crystal, symmetry, system, lab value, functional, remark, result
Ba3ZrTi2O9, Pmm2, -, -, GLLB-SC, -, conduction-band effective mass 1.09 m0
Si5C4Sn, R3m, at 20 GPa, -, DFT-PBEsol, -, mean atomic volume 11.1 Å^3/atom
scandium oxide (Sc2O3), C2/m, -3.6% uniaxial strain along [001], unstrained Sc2O3 (Ia-3): volume 11.96 Å³/atom (diffraction), DFT-r2SCAN, -, mean atomic volume 11.9 Å^3/atom
Ba2ZrTiO6, Pmm2, at 3 GPa, -, DFT-PBE, -, unit-cell parameter a 4.113 Å; b 8.129 Å; c lattice constant 4.175 Å; D_calc 6.064 g cm⁻³; mean nearest-neighbour (NN) spacing 2.142 Å
CoCu, P4/nmm, -, -, DFT-PBEsol, without LO-TO splitting, highest phonon wavenumber at q = 0 (without LO–TO splitting) 279 cm^-1
fcc cobalt, -, spins ferromagnetic, "Co (cubic close-packed (fcc), nanocrystalline, Fm-3m): ordered moment 1.8 μB (film, 21.6 nm, for Co, 300 K, SQUID magnetometry)", DFT-r2SCAN, -, electronic density of states near the Fermi level (within about 0.4 eV) 0.746 states/eV per atom; spin polarization near E_F -66.74 %; highest spin magnetic moment among all atomic sites 1.914 μB
AlB3N4, Imm2, at 1 GPa, -, DFT (LDA), doubtful, conduction-band effective mass 0.64 m0
GaBAsP, R3m, +0.75% uniaxial strain along [1-100], -, DFT (LDA), -, strain energy 0.539 meV atom⁻¹; uniaxial stress σ (positive in tension) 1.402 GPa
Sc2Se2Te, -, "sheet, +2.4% biaxial strain in its plane", -, PBE+SOC, -, electron affinity (EA) 4.52 eV
LiPt6Pd, P4/mmm, "-3% uniaxial strain along [001], other dimensions held", -, vdW-DF-cx, -, electronic density of states near the Fermi level (within about 0.2 eV) 1.010 states/eV per atom
manganese metagermanate (MnGeO3), R3c, at 5 GPa, "MnGeO3 (orthopyroxene (enstatite type), Pbca) at ambient pressure: ordered moment 4.27 μB (for Mn, 4.2 K, first Mn sublattice, neutron diffraction)", mBJ, not the ground state, highest spin magnetic moment among all atomic sites 4.535 μB
B5P3As2, R3m, +1% biaxial strain in the (0001) plane, -, PBE0, -, computed electronic band gap 2.44 eV